How well do first-principles methods describe sillenite-type Bi12SiO20?

Electron mass. Calculations give 0.94 m_e with HSE06 with spin-orbit coupling where it matters, over all directions and 0.84 m_e with r²SCAN. Experiment gives 14 m_e (photocarrier kinetic response).

Density. Calculations give 9.14 g/cm³ with r²SCANh, 9.02 g/cm³ with HSE, 9.29 g/cm³ with r²SCAN+rVV10 and 9.08 g/cm³ with r²SCAN. Experiment gives 9.2 g/cm³ (sillenite) and 9.21 g/cm³ (single crystal, 298 K).

C11. Calculations give 139 GPa with r²SCAN+D3, 120 GPa with LAK, 129 GPa with MS2, 114 GPa with AM05, 145 GPa with LDA, 121 GPa with PBE0, 129 GPa with optB86b-vdW, 118 GPa with HSE, 127 GPa with GGA-PBEsol, 133 GPa with r²SCANh, 104 GPa with BEEF-vdW, 126 GPa with PBE+D3, 129 GPa with r²SCAN and 104 GPa with GGA-PBE. Experiment gives 129.8 GPa (cubic, single crystal, 298 K), 129 GPa (sillenite) and 128 GPa (295 K).

Band gap. Calculations give 2.43 eV with GGA-PBE, 2.35 eV with LDA, 2.37 eV with rev-vdW-DF2, 2.45 eV with BLYP, 3.60 eV with PBEsol with ACBN0's U's, on the r²SCAN structure, 3.92 eV with DD-RSH-CAM with spin-orbit coupling, 2.56 eV with r²SCAN with spin-orbit coupling, on the r²SCAN structure, 2.91 eV with r²SCAN, 4.04 eV with B3LYP, on the r²SCAN structure, 4.38 eV with PBE0, 2.36 eV with GGA-PBEsol, 3.54 eV with G0W0 with spin-orbit coupling, 4.64 eV with GLLB-SC, on the r²SCAN structure and 3.83 eV with GW (G0W0 from r²SCAN). Experiment gives 3.25 eV (sillenite, single crystal), 3.2 eV (single crystal), 3.16 eV (powder, diffuse reflectance UV-vis absorption edge) and 3.4 eV (80 K, photocurrent excitation).

Bulk modulus. Calculations give 72 GPa with LDA, 62.8 GPa with GGA-PBEsol, 63.6 GPa with optB86b-vdW, 61.3 GPa with rev-vdW-DF2, 57.9 GPa with PBEsol, Reuss's bound at 300 K, on the crystal relaxed again in that, 62.7 GPa with revPBE+D3, 56.6 GPa with PET-MAD, Reuss's bound at 300 K, on a structure that the potential relaxed and DFT didn't, 57.2 GPa with HSE, 67.5 GPa with r²SCAN+D4, 51 GPa with GGA-PBE, 65.7 GPa with vdW-DF-cx, 58.6 GPa with PBE0, 62.9 GPa with vdW-DF3-opt2 and 63.3 GPa with r²SCAN. Experiment gives 63 GPa (powder, synchrotron X-ray diffraction under pressure).

Longitudinal speed of sound. Calculations give 3.25 km/s with r²SCAN. Experiment gives 3.83 km/s (298 K).